DFT results

O2 Sb1 Sr1 Te1 (space group No. 63) | DFT (r2SCAN) | stiffness coefficient c$_{44}$: 23.3 GPa | stiffness coefficient c$_{55}$: 3.7 GPa | stiffness coefficient c$_{66}$: 16.6 GPa
Fe2 H3 O9 P3 (space group No. 176) | r2SCAN+U | stiffness coefficient c$_{11}$: 32.7 GPa | stiffness coefficient c$_{12}$: 13.3 GPa | stiffness coefficient c$_{13}$: 12.3 GPa | stiffness coefficient c$_{33}$: 135 GPa | stiffness coefficient c$_{44}$: 23.8 GPa
SrSiO3 (space group P212121) | DFT (r2SCAN) | bulk elastic modulus: 64 GPa; vs expt.: SrSiO3 (Pm-3m): bulk modulus = 211 GPa (diamond-anvil cell P-V data)
Ca1 Cl6 K1 Rb3 (space group No. 167) | r2SCAN+rVV10 | EFG V$_{zz}$ (Rb): -1.42 ×10²¹ V/m² | EFG asymmetry parameter η at the Rb site: 0.74 | unsigned quadrupole coupling constant (QCC) of Rb: 4.58 MHz | maximum rubidium nuclear quadrupole resonance (NQR) frequency: 2.49 MHz | EFG V$_{zz}$ (K): -1.72 ×10²¹ V/m² | EFG asymmetry parameter η at the K site: 0.00